Simulation summary

Crystal; Space group; Case; Functional; Remark; Highest zone-center phonon [cm-1]; expt.
CsCl-type MgAg; -; -; GGA-PBE; without LO-TO splitting; 195; -
Pb2SSe; P-4m2; -; GGA-PBE; without LO-TO splitting; 195; -
wurtzite InAs; -; -; LAK; without LO-TO splitting; 200; InAs (P63mc): highest zone-centre phonon 217.2 cm⁻¹ (nanostructure, 78 K, Raman scattering)
MoSe2; -; sheet, on the lattice of MoS2; PET-MAD-S 1.6 (machine-learned potential); without LO-TO splitting; 365; -
2H-CuAlO2; P63/mmc; -; r²SCAN; without LO-TO splitting; 862; CuAlO2 (delafossite, R-3m): highest zone-centre phonon 767 cm⁻¹ (powder, Raman spectroscopy)
GeSb2Se4; I-4m2; -; PET-MAD-S 1.6 (machine-learned potential); without LO-TO splitting; 138; -
ZnMgO2; #166; -1.5% biaxial strain parallel to (0001), zero out-of-plane strain; rigid-ion Morse (force field); without LO-TO splitting; 734; -
WPdS4; #74; -; PET-OMat-S (machine-learned potential); without LO-TO splitting; 355; -
Al2YLaO6; #155; -; SevenNet-l3i5 (machine-learned potential); without LO-TO splitting; 720; -
NaAlSi; P4/nmm; +1% biaxial strain in the (110) plane; r²SCAN; without LO-TO splitting; 410; -
AgAsF4; #65; -; PET-MAD-S 1.6 (machine-learned potential); without LO-TO splitting; 465; -
cubic TaYBa2O6; -; -; GGA-PBEsol; without LO-TO splitting; 825; -
TaMg2Sb3O12; #35; -; MACE-MPA-0 (machine-learned potential); without LO-TO splitting; 793; -
BaFe2HfO6; R32; -; PET-OMat-S (machine-learned potential); "not the ground state; without LO-TO splitting"; 687; -
SiC; #216; with the lattice vectors of GeC; r²SCAN+rVV10; without LO-TO splitting; 684; unstrained SiC (3C (zinc blende), F-43m): highest zone-centre phonon 797.5 cm⁻¹ (292 K, FTIR reflectance)
PbZnCl6; -; ultrathin sheet; CHGNet 0.3.0 (machine-learned potential); without LO-TO splitting; 243; -
WMoSe3Te; P3m1; -2.25% uniaxial strain along [1-100]; PBE+D3(BJ); without LO-TO splitting; 346; -
SnSi7C8; #156; -; SevenNet-0 (machine-learned potential); without LO-TO splitting; 860; -
ThCr2Si2-type Ir2YSi2; -; -; GGA-PBE; without LO-TO splitting; 481; -
MoWS4; -; ultrathin sheet; PET-OMat-S (machine-learned potential); without LO-TO splitting; 448; -
Al3In3PSb5; #6; -; PET-OMAD-S (machine-learned potential); without LO-TO splitting; 385; -
Pb6GaBi; R-3m; -; PET-OMat-S (machine-learned potential); without LO-TO splitting; 63; -
YAlN2; P3m1; -; PET-OMat-S (machine-learned potential); without LO-TO splitting; 737; -
Ru5Pt; #47; -; PET-OMat-S (machine-learned potential); without LO-TO splitting; 219; -